Calculated properties

Calculations on rhombohedral O8 Si1 Sn3 [R-3] (+1% biaxial strain in the (0001) plane) with HSE06@PBE yield a computed Eg of 2.77 eV.
With r2SCAN, we obtain for tetragonal AgO a computed Eg of 0.22 eV. Measurements on AgO (monoclinic, P21/c) find a band gap of 0.7 eV.
Calculations on orthorhombic O2 Si1 [C222_1] (-4.5% biaxial strain in the (100) plane) with HSE06 yield a computed Eg of 7.68 eV. In experiments on unstrained O2 Si1 (α-quartz, P3121), the band gap is 8.9 eV.
With RPBE, we obtain for tetragonal Ba1 O6 Sr1 Ta2 [P4/mmm] (+1.6% uniaxial strain along [100]) a computed Eg of 0.00 eV.
With LDA, we obtain for rhombohedral Al2 In1 O6 Sc1 [R3] (-3% biaxial strain in the (0001) plane) a computed Eg of 3.71 eV.
With HSE06@PBE, we obtain for monoclinic Ge1 Hf1 O8 Si2 [C2] a computed Eg of 6.40 eV.
Calculations on trigonal Al4 S1 Se1 Te2 [P3m1] (at 2 GPa) with HSE06@PBE yield a computed Eg of 1.33 eV.
With HSE06, we obtain for GeC [R-3m] a computed Eg of 1.57 eV.
Calculations on trigonal Mo2 S1 Se3 [P3m1] (-1% biaxial strain in the (0001) plane) with PBE+D3(BJ) yield a computed Eg of 0.69 eV.
Calculations on a nanosheet of Hf1 Se2 with HSE06 yield a computed Eg of 1.10 eV.
Calculations on orthorhombic Mo3 Te8 W1 [Pmm2] with r²SCAN+rVV10 yield a computed Eg of 0.90 eV.
With PBEsol, we obtain for orthorhombic Cd1 O3 Se1 [Pnma] (+0.8% biaxial strain in the (010) plane) a computed Eg of 3.20 eV.
With HSE06@PBE, we obtain for Sr2HfSnO6 [P4/mmm] (at 16 GPa) a computed Eg of 5.24 eV.
Calculations on ZrTiO4 [C2/m] (+1.5% biaxial strain in the (010) plane) with HSE03 yield a computed Eg of 4.77 eV. In experiments on unstrained ZrTiO4 (alloy, Pbcn), the band gap is 3.65 eV (diffuse reflectance at room temperature).
With r2SCAN, we obtain for orthorhombic Ge1 Hf2 O8 Sn1 [Cmm2] (at 8 GPa) a computed Eg of 3.19 eV.
Calculations on orthorhombic Mo2 Ni1 Pt1 [Pmmm] with r2SCAN yield a computed Eg of 0.00 eV.